Simulation summary

Compound, Symmetry, Functional, Valence-band-to-4f charge-transfer energy [eV], Rare-earth valence (Hubbard-I)
Na₂EuScO₄, "R3̄m, no. 166", "the Hubbard-I limit (on PBEsol, with multiplets scaled to measurement)", 3.27, 3
LiEuTi₂O₆, "R3, no. 146", "the Hubbard-I limit (on PBEsol, with multiplets scaled to measurement)", 3.26, 3
EuSbO₄, "P2₁/c, no. 14", "the Hubbard-I limit (on PBEsol, with multiplets scaled to measurement)", 3.26, 3
Li₂EuNbO₂N₂, "Fmm2, no. 42", "the Hubbard-I limit (on PBEsol, with multiplets scaled to measurement)", 2.3, 3